DFT results

Calculations on CdI2-type hafnium disulphide with HSE yield a theoretical band gap of 1.6 eV. As measured, it has a band gap of 1.9 eV.

With GLLB-SC, we obtain for HfZrO4 (Pmmn) a theoretical direct band gap of 7.396 eV.

With SevenNet-0 (machine-learned potential), we obtain for Ag2SnCSiO7 (P2_1/m, No. 11) a mean atomic volume of 14 Å³ per atom.

Calculations on CdZn5S3Se3 (Cm, No. 8) (+3% isotropic strain within the (100) plane) with DFT-LDA yield a mean atomic volume of 22 Å³ per atom.

With Buckingham (force field), we obtain for titania (P3_121, No. 152) a mean atomic volume of 21 Å³ per atom. In experiments on TiO2 (P42/mnm), the volume is 10.39 Å³/atom (300 K, diffraction).

Calculations on NiSnAs2 (R3m, No. 160) (ε_[11-20] = -2%, uniaxial) with GGA-PBE yield an a of 3.998 Å, a cell length c of 20.59 Å, a ρ of 5.808 g cm⁻³, a mean NN distance of 2.408 Å, a shortest Ni–neighbor distance in the first coordination shell of 2.318 Å and a d_max from Ni to its first coordination shell of 2.353 Å.

Calculations on HFeO2 (Pmn2_1, No. 31) with TPSS (remark: doubtful: it includes the strain energy of another functional's geometry) yield a structural energy difference relative to the Pnma form of -4.52 meV per atom.

With PET-OMat-S (machine-learned potential), we obtain for FePt2Ni (P2/m, No. 10) a lowest optical phonon frequency at Γ (imaginary shown as negative) of 69.39 1/cm.

Calculations on 3R-MoS2 (R3m) (+1.5% shear strain between [0001] and [11-20]) with SevenNet-l3i5+D3(BJ) (machine-learned potential) yield a lowest optical phonon frequency at Γ (imaginary shown as negative) of 248.3 1/cm.

Calculations on AlInGa2S6 (R3, No. 146) ([0001]–[1-100] shear strain: +5.4%) with PBE+D3(BJ) yield a harmonic mean of the directional hole effective masses of 0.730 m_0.

Calculations on TiSi2C2Sn (P3m1, No. 156) with GGA-PBE yield a theoretical band gap of 0.0 eV.

With GGA-PBEsol, we obtain for ordered Cs0.5Na1.5Se3 (Cm, No. 8) (remark: doubtful) an effective mass of electrons of 0.49 m_0.